Calculated properties

When Ge3Si3N8 (Pm) (-1.5% biaxial strain in the (001) plane) is calculated with SCAN, the calculated E<sub>g</sub>^dir is 3.914 eV.
When trigonal ScInAl<sub>2</sub>O<sub>6</sub> (P-3m1) (P = 9 GPa) is calculated with DFT-LDA, the average electron effective mass is 0.47 m_e.
We ran PBE+U on orthorhombic MnCoPt<sub>2</sub>O<sub>6</sub> (Cmmm) and found that its formation energy per atom is -1.25 eV/atom.
We ran DFT (PBE) on trigonal GaAlN<sub>2</sub> (P3m1) and found that its structural energy difference relative to the Pmn21 form is 2.56 meV/atom.
We ran DFT (PBEsol) on orthorhombic AgAl<sub>3</sub> (Cmmm) (uniaxial [010] strain of +1.6%) and found that its lattice parameter a is 5.614 Å, its unit cell dimension b is 8.131 Å, its c is 2.877 Å, its density is 4.774 g/cm³, its mean distance to the closest neighbouring atom is 2.807 Å and its min. Al–1NN distance is 2.807 Å.
We ran DFT (PBEsol) on GaAl4Sb5 (Imm2) (-0.75% biaxial strain in the (010) plane) and found that its volume is 28.9 Å³/atom.
We ran r2SCAN meta-GGA on rhombohedral ZrPd<sub>4</sub>AuZn<sub>2</sub> (R-3m) (P = 10 GPa) and found that its volume is 14.9 Å³/atom.
When orthorhombic NaAgCr<sub>3</sub>O<sub>7</sub> (Fmmm) is calculated with PBE+U, the volume is 11.4 Å³/atom.
When tetragonal InAl<sub>3</sub>As<sub>4</sub> (P-4m2) is calculated with DFT (PBE), the density is 4.127 g/cm³, the mean distance to the closest neighbouring atom is 2.510 Å, the lattice parameter a is 4.130 Å, the c is 11.69 Å and the ⟨d⟩ from the In site to its 4 NNs is 2.640 Å.
When trigonal Pb<sub>2</sub>SSe (P3m1) is calculated with DFT (PBEsol) (remark: doubtful), the relative permittivity ε<sub>r</sub> (electronic contribution, averaged over directions) is 10.99 and the directionally averaged long-wavelength refractive index is 3.315.
When MgCoTi2O6 (R3) (+1.2% uniaxial strain along [1-100]) is calculated with DFT (PBE), the magnetic moment is 0.30 Bohr magnetons per atom.
We ran SevenNet-l3i5 (machine-learned potential) on Heusler AuCuZn2 (Fm-3m) (+2% uniaxial strain along [111]) and found that its elastic strain energy is 0.946 meV/atom and its uniaxial stress σ (positive in tension) is 0.987 GPa.
We ran rVV10 on cubic platinum disulfide (Pa-3) and found that its volume is 17.7 Å³/atom. In the lab, PtS2 (P-3m1) shows a volume of 18.26 Å³/atom (diffraction).
When wurtzite AlN (P63mc) is calculated with DFT-LDA, the harmonic average of the effective mass of holes over crystal directions is 0.703 m_e.
When rock-salt NbC (Fm-3m) is calculated with MEAM (force field), the volume is 11.9 Å³/atom. Experiment gives it a volume of 11.16 Å³/atom (diffraction).
When orthorhombic SnGe (Pmm2) (-3% [010] uniaxial strain, lateral dimensions fixed) is calculated with DFT (PBE) (remark: doubtful), the density of states within about 0.2 eV of the Fermi energy is 0.092 states/eV per atom.
When monoclinic TiWO<sub>5</sub> (Pm) (uniaxial [001] strain of -2.4%) is calculated with DFT (PBEsol), the maximum first-shell W–neighbour separation r<sub>max</sub> is 2.115 Å and the strain averaged over the two transverse directions is 0.395 %.
When orthorhombic NaLaHf<sub>2</sub>O<sub>6</sub> (Amm2) is calculated with vdW-DF-cx, the volume is 13.6 Å³/atom.
We ran DFT-LDA on NbMoB4 (Pmmm) and found that its calculated band gap E<sub>g</sub> is 0.00 eV.
When 4H-silicon carbide (-2.4% (0001) biaxial strain) is calculated with DFT (PBEsol), the lattice parameter a is 3.006 Å, the c is 10.13 Å, the density is 3.358 g/cm³, the mean distance to the closest neighbouring atom is 1.853 Å, the min. Si–1NN distance is 1.852 Å and the maximum first-shell Si–neighbour separation r<sub>max</sub> is 1.888 Å. Experiment gives unstrained SiC (4-layer polytype, P63mc) a density of 3.21 g/cm³ (ceramic, sintered, mixed 4H/6H, powder with 0.6 wt% O). Experiment gives unstrained SiC (4H, P63mc) a = 3.08 Å (may contain about 1 at% Al, X-ray diffraction).
We ran DFT (PBEsol) on orthorhombic NbWSi<sub>4</sub> (Amm2) (+1.5% (010) biaxial strain) and found that its calculated band gap E<sub>g</sub> is 0.00 eV.
When monoclinic Ca<sub>3</sub>Mg<sub>3</sub>N<sub>4</sub> (P2/m) is calculated with DFT (PBE), the volume is 16.2 Å³/atom.
When orthorhombic Nb<sub>3</sub>Al<sub>5</sub> (Pmmm) (+0.75% (001) biaxial strain) is calculated with DFT (PBEsol), the density of states within about 0.2 eV of the Fermi energy is 0.530 states/eV per atom and the half-trace of the in-plane stress tensor (compression negative) is 1.546 GPa.
We ran DFT (PBEsol) on cubic HfCoSi (F-43m) and found that its lowest ω<sub>opt</sub>(Γ) (< 0 if imaginary) is 194.8 1/cm.